First-principles data

diamond-cubic germanium by GFN1-xTB (tight binding) → volume 24.4 Å³ per atom [measured: volume 22.63 Å³/atom (diffraction)]
ordered Al<sub>0.5</sub>Ga<sub>0.5</sub>Sb [P3m1], (4,4) superlattice by DFT (r2SCAN) → density 4.838 g/cm³, mean distance to the nearest neighbour 2.664 Å, lattice constant a 4.341 Å, lattice constant c 28.63 Å, mean distance from Ga to its 4 nearest neighbours 2.662 Å, mean distance from Al to its 4 nearest neighbours 2.671 Å
magnesium diiodide, 2D sheet, 180°-twisted bilayer, I-on-I stacking by hybrid DFT (HSE06) → computed smallest direct gap 4.954 eV
In<sub>4</sub>AlGaAs<sub>4</sub>Sb<sub>2</sub> [P3m1], (1,1) superlattice by DFT-PBEsol → volume 28.4 Å³ per atom
PdCuSnBi [P3m1] by optB88-vdW → volume 22.3 Å³ per atom
Bi2S3, sheet by r2SCAN+D3(BJ) → ionization potential 6.63 eV
Al<sub>2</sub>Ga<sub>2</sub>P<sub>3</sub>As [Amm2], (1,1) superlattice by DFT-PBE (remark: doubtful) → mean electron effective mass 0.19 electron masses
tantalum disulphide, 2D sheet, 180°-twisted bilayer, S-on-S stacking by r2SCAN+D3(BJ) → work function 5.12 eV
InGaS2, sheet, two layers, parallel, S over Ga by hybrid DFT (HSE06) (remark: doubtful) → ionization potential 6.25 eV
ordered In<sub>0.5</sub>Ga<sub>0.5</sub>Te, 2D sheet, bilayer, parallel stacking, Te over Te by PBE+D3 (remark: doubtful) → electron affinity 4.11 eV
gallium monoselenide, 2D sheet, bilayer, 180° twist, Se on top of Ga by PBE+D3(BJ) → binding energy of the two layers 0.290 J/m²
tungsten sulfide selenide [P-3m1], (2,2) superlattice by optB88-vdW → volume 19.9 Å³ per atom
ordered Hf<sub>0.75</sub>Ti<sub>0.25</sub> [P4/mmm] by DFT-PBE → density 11.44 g/cm³, mean distance to the nearest neighbour 3.054 Å, lattice constant a 3.123 Å, lattice constant c 8.678 Å, mean distance from Hf to its 8 nearest neighbours 3.099 Å
WSeTe, sheet, two layers, turned 180°, Te over Se by DFT (r2SCAN) → computed smallest direct gap 0.935 eV
HfSn<sub>3</sub>Se<sub>4</sub>S<sub>4</sub> [R-3m], (2,2) superlattice by DFT (r2SCAN) → mean electron effective mass 0.39 electron masses
RuRhNi<sub>2</sub> [P3m1] by DFT-PBEsol → density of states within about 0.4 eV of the Fermi level 1.570 states/eV per atom, spin polarisation near the Fermi level -6.56 %, largest spin moment on one atom 0.169 μB
TaNb5C3N3 [P31m], 1 + 1 superlattice by DFT (LDA) → computed band gap 0.00 eV
MgVAsP [P-6m2], (2,2) superlattice by revPBE → net magnetic moment 0.00 μB per atom
orthorhombic SiS2 [Ibam] by GW (G0W0 from PBEsol) → computed band gap 4.30 eV
cubic caesium tin bromide [Pm-3m] by DFT-PBE → mean electron effective mass 0.13 electron masses
ordered EuS<sub>0.5</sub>Te<sub>0.5</sub> [P4/mmm] by r2SCAN+rVV10 (remark: doubtful: it includes the strain energy of another functional's geometry) → formation energy -2.14 eV per atom
ZrTiSiGe [Pm] by DFT (r2SCAN) → density of states within about 0.4 eV of the Fermi level 0.352 states/eV per atom
Y3GaC [Pm-3m] by MS2 → computed band gap 0.00 eV
ordered Cd<sub>0.5</sub>Zn<sub>0.5</sub>S [P3m1] by DFT-PBE → mean electron effective mass 0.15 electron masses